We ran DFT-PBEsol on beta-LiAl (space group Fd-3m) and found that its resistivity ρ at 300 K is 35.3 micro-ohm cm. In experiments on it, the resistivity is 21 μΩ cm (295 K).
When rock-salt HfN (space group Fm-3m) is calculated with DFT-PBEsol, the resistivity ρ at 300 K is 11.2 micro-ohm cm. In the lab, it shows a resistivity of 33 μΩ cm (295 K, handbook value).
We ran DFT-r2SCAN on HfZrCN (space group No. 156) (in the unit cell of HfNbCN) and found that its resistivity ρ at 300 K is 21.0 micro-ohm cm.
We ran DFT-r2SCAN on AuIn2 (space group No. 225) (+2% equibiaxial strain in (111)) and found that its resistivity ρ at 300 K is 8.9 micro-ohm cm. In the lab, unstrained AuIn2 (Fm-3m) shows a resistivity of 8 μΩ cm (295 K, quoted from Jan et al.).
We ran DFT-PBEsol on Ru2GeSi (space group No. 123) and found that its resistivity ρ at 300 K is 5.0 micro-ohm cm.
When Zr3TiN4 (space group No. 221) is calculated with DFT-r2SCAN, the resistivity ρ at 300 K is 23.2 micro-ohm cm.
We ran DFT-r2SCAN on AuPd2In (space group No. 164) and found that its resistivity ρ at 300 K is 9.9 micro-ohm cm.
We ran DFT-r2SCAN on cubic zirconium nitride (+3.6% biaxial (001) strain at constant perpendicular cell length) and found that its resistivity ρ at 300 K is 22.3 micro-ohm cm. Experimentally, unstrained ZrN (rock-salt, Fm-3m) has a resistivity of 13.6 μΩ cm (bulk, approximate).
We ran DFT-PBEsol on HfTiN2 (space group R3m) and found that its resistivity ρ at 300 K is 22.8 micro-ohm cm.
When copper (space group No. 225) (under 3 GPa) is calculated with DFT-r2SCAN, the resistivity ρ at 300 K is 1.6 micro-ohm cm. Experiment gives Cu (Fm-3m) at ambient pressure a resistivity of 1.673 μΩ cm (DC).
When barium disilicide (space group No. 166) is calculated with DFT-PBEsol, the resistivity ρ at 300 K is 82.3 micro-ohm cm.
When B2 IrAl (space group Pm-3m) is calculated with DFT-PBEsol, the resistivity ρ at 300 K is 3.4 micro-ohm cm.
When B2 cobalt aluminide (space group No. 221) (under 10 GPa) is calculated with DFT-r2SCAN, the resistivity ρ at 300 K is 3.0 micro-ohm cm. Experiment gives CoAl (Pm-3m) at ambient pressure a resistivity of 16.6 μΩ cm.
When HfMoC (space group No. 156) is calculated with DFT-PBEsol, the resistivity ρ at 300 K is 113.0 micro-ohm cm.
We ran DFT-PBEsol on anti-rutile dititanium nitride and found that its resistivity ρ at 300 K is 21.0 micro-ohm cm.
We ran DFT-PBEsol on NiAs-type SnCu (+2.4% biaxial (0001) strain at constant perpendicular cell length) and found that its resistivity ρ at 300 K is 6.6 micro-ohm cm.
We ran DFT-PBEsol on MoTaC2 (space group P-3m1) and found that its resistivity ρ at 300 K is 37.7 micro-ohm cm.
We ran DFT-r2SCAN on ε-tantalum nitride (space group No. 189) (under 9 GPa) and found that its resistivity ρ at 300 K is 10.3 micro-ohm cm. Experimentally, TaN (ε, P-62m) at ambient pressure has a resistivity of 128 μΩ cm.
When NbRuSi (space group No. 216) (in the unit cell of VRuSi) is calculated with DFT-PBEsol, the resistivity ρ at 300 K is 45.5 micro-ohm cm.
When PtCu3 (space group Pm-3m) (+1.5% biaxial strain in the (111) plane, other dimensions held) is calculated with DFT-PBEsol (remark: doubtful), the resistivity ρ at 300 K is 3.6 micro-ohm cm. Measurements on unstrained PtCu3 (Pm-3m) find a resistivity of 2.7 μΩ cm (298 K, ordered, phonon part only).
We ran DFT-PBEsol on InCu2Sn (space group No. 187) (in the unit cell of AgCu2Sn) and found that its resistivity ρ at 300 K is 5.5 micro-ohm cm.
We ran DFT-PBEsol on C54-titanium disilicide (+1% equibiaxial strain in (001)) and found that its resistivity ρ at 300 K is 11.7 micro-ohm cm. When unstrained TiSi2 (C54, Fddd) is measured, the resistivity is 15 μΩ cm (approximate).
When face-centered cubic iridium is calculated with DFT-r2SCAN, the resistivity ρ at 300 K is 4.7 micro-ohm cm. In experiments on Ir (Fm-3m), the resistivity is 4.7 μΩ cm (cubic, 273 K).
We ran DFT-PBEsol on NaAlSi (space group No. 129) (-2% equibiaxial strain in (001)) (remark: doubtful) and found that its resistivity ρ at 300 K is 126.3 micro-ohm cm. In experiments on unstrained NaAlSi (anti-PbFCl type, tetragonal, P4/nmm), the resistivity is 900 μΩ cm (single crystal, in the basal plane, 300 K, four-terminal resistivity).
When MoNbSi (space group No. 156) (in the unit cell of TaNbSi) is calculated with DFT-PBEsol, the resistivity ρ at 300 K is 40.9 micro-ohm cm.
We ran DFT-r2SCAN on AlB2-type magnesium diboride (-1.6% strain applied along the [0001] axis) and found that its resistivity ρ at 300 K is 6.0 micro-ohm cm. Measurements on unstrained MgB2 (P6/mmm) find a resistivity of 9.6 μΩ cm (polycrystal, 300 K).
We ran DFT-PBEsol on Ti2Cd (space group I4/mmm) (+1.6% biaxial strain in the (001) plane, other dimensions held) and found that its resistivity ρ at 300 K is 44.0 micro-ohm cm.
We ran DFT-PBEsol on NiWMoAl (space group No. 216) and found that its resistivity ρ at 300 K is 30.3 micro-ohm cm.
We ran DFT-r2SCAN on body-centered cubic molybdenum (+0.8% equibiaxial strain in (001)) and found that its resistivity ρ at 300 K is 5.7 micro-ohm cm. In experiments on unstrained Mo (Im-3m), the resistivity is 5 μΩ cm (bulk).
When alpha-calcium (under 1 GPa) is calculated with DFT-PBEsol, the resistivity ρ at 300 K is 12.4 micro-ohm cm. In experiments on Ca (Fm-3m) at ambient pressure, the resistivity is 3.45 μΩ cm (293 K, electrical conductivity).
We ran DFT-PBEsol on B2 MgLa (space group No. 221) and found that its resistivity ρ at 300 K is 41.2 micro-ohm cm.
We ran DFT-r2SCAN on LuNi2 Laves phase (space group Fd-3m) and found that its resistivity ρ at 300 K is 21.9 micro-ohm cm.